Simulation summary

1. ThCr2Si2-type LaCo$_{2}$Si$_{2}$: PET-MAD-S 1.6 (machine-learned potential) volume 16 Å³ per atom [experimental value: volume = 16.27 Å³/atom (diffraction)]
2. ordered W$_{0.5}$Mo$_{0.5}$SeTe in Imm2, no. 44, +3% uniaxial strain along [001]: PBE+D3(BJ) volume 22 Å³ per atom
3. In$_{3}$PAs$_{2}$ in P3m1, no. 156: PBE+D3(BJ) volume 28 Å³ per atom
4. rubidium manganese telluride RbMnTe$_{2}$ in I-4m2, no. 119, +1.5% biaxial strain in the (001) plane: GGA-PBEsol volume 33 Å³ per atom
5. Rh5CoNiB3 in Cm: GGA-PBE volume 11 Å³ per atom
6. La-Pt compound LaPt$_{5}$ in P6/mmm, no. 191: SevenNet-l3i5 (machine-learned potential) volume 19 Å³ per atom [experimental value: volume = 18.42 Å³/atom (diffraction)]
7. Cr$_{2}$PBr$_{2}$I in Pmm2, no. 25: rev-vdW-DF2 volume 24 Å³ per atom
8. Ruddlesden-Popper Sr$_{2}$TiO$_{4}$, at 4 GPa: r²SCAN volume 13 Å³ per atom [experimental value: Sr2TiO4 (I4/mmm) at ambient pressure: volume = 13.58 Å³/atom (diffraction)]